hexagonal Laves phase ScOs2; RPBE; lattice constant a: 5.2374 angstrom; unit cell dimension c: 8.5956 angstrom; vs experiment: a = 5.179, c = 8.484 Å (hexagonal Laves C14, MgZn2-type, 300 K, powder XRD)
monoclinic hafnia, pair made of a carbon-on-oxygen substitution and the hydrogen interstitial, O site with Hf coordination number 4 and average bond distance 2.20 Å, supercell moment 1 μB for charge 0, 0 μB for charge -1, metastable atomic arrangement for charge 0; HSE06 (remark: one charge is never the lowest (negative U); such values missed their lab check); full width at half maximum of the emission band at 0 K for electron capture at charge 0: 0.52 eV
NiCp2 adsorbed on hydroxylated monoclinic ZrO2(-111), with 4.5 bridging OH per nm², coverage 0.75 per nm², intact; HSE06-D3//r²SCAN+rVV10 (remark: not checked against measurements); adsorption energy, defined as E(adsorbate/surface) − E(surface) − E(free adsorbate): -0.99 eV
Cl-terminated Ge(100)-(2×1) (one Cl per dimer atom), etch step (*Ge)2(*GeCl)GeCl + MeOH(g) → (*Ge)2(*GeCl)Ge(OCH3) + HCl(g) (MeOH replacing Cl), simulation box with 1.28 nm² in-plane area; r²SCAN+rVV10; change in outward dipole moment per cell after the reaction step and removal of any gaseous product, relative to the surface before the step: 0.17 e Å
Cl adatom on Si-terminated HfSi(210) (lattice parameters b < c < a); detailed balance with unit sticking on r²SCAN+rVV10//rev-vdW-DF2 (remark: the same calculation in rev-vdW-DF2 missed its lab check on binding energies); log10 of the desorption rate constant in s⁻¹ at 200 °C: -29.2; log10 of the desorption rate constant in s⁻¹ at 300 °C: -21.7; log10 of the desorption rate constant in s⁻¹ at 400 °C: -16.4
clean copper (111) surface, ordered monolayer of the phosphonic acid C8H19O3P (R-PO(OH)2 → RPO3* + H2, R = octyl), surface density 5.21 molecules per nm², 2 in each cell; BEEF-vdW on rev-vdW-DF2 geometries (remark: this kind of calculation missed its lab check; such changes were mostly too negative; includes a rearrangement of the surface); change in work function after coating (Δφ): -0.33 eV
CO2 adsorbed at the Ru/Si-terminated (110) face of CsCl-type RuSi; r²SCAN+rVV10//rev-vdW-DF2 (remark: the same calculation in rev-vdW-DF2 missed its lab check); energy of adsorption (negative = exothermic): -0.23 eV; energy of formation from H2O(g), CH4(g) and H2(g): 2.10 eV
BaSn5 (P6/mmm), r2SCAN structure; HSE06 + Boltzmann transport with a constant mean free path (remark: the same calculation in r2SCAN missed its lab check; so anisotropic that a polycrystal's value can lie far from the mean); apparent charge-carrier density from the modulus of the mean Hall constant at 295 K: 9.56 ×10²² cm⁻³; carrier Hall mobility normalised to a mean free path of 1 nm at 295 K: 0.504 cm² V⁻¹ s⁻¹
gas-phase reaction SnHBr3 → SnHBr2 + Br; PBE0-D3(BJ); enthalpy of bond dissociation at 298 K: 303.1 kJ mol⁻¹; ΔS_rxn at 298 K and 1 bar: 146 J/(mol K)
the reactant complex of the gas-phase abstraction TaF5 + SiH3 → TaF4 + SiH3F, doublet; PBE0-D3(BJ)//ωB97X-D3(BJ) (remark: not checked against measurements; strong spin-orbit coupling is left out); enthalpy minus the summed enthalpies of the isolated reactants, all at 298 K: -23.3 kJ mol⁻¹
Si36O75H6 model of amorphous SiO2 with a 1:6 OH-to-Si ratio, reaction Si-OH + H2O → Si-OH + H2O of one molecule with one Si-OH bond, at one 1.61 Å bond picked for a low transition state, with the attacked Si bonded to 4 O, and the leaving O to 1 H and 1 Si at an angle of 120° to the bond, at the transition state; r²SCAN+rVV10 (remark: the glass is a bond-switching model); net atomic charge on the attacked Si (Bader): 3.27 e; Bader charge on the leaving O atom: -1.37 e; net Bader charge on the reacting molecule's O: -1.42 e; transferred-H Bader charge: 0.66 e
CO2* → CO* + O* on Ru(0001) precovered with 11.8 O/nm², slab area 1.02 × 10⁻¹⁴ cm² per cell; RPBE//rev-vdW-DF2; activation energy from the adsorbed reactant: 1.97 eV; reverse activation barrier from the separately adsorbed products: 1.58 eV; transition-state energy referenced to the vapour-phase reactant: 2.06 eV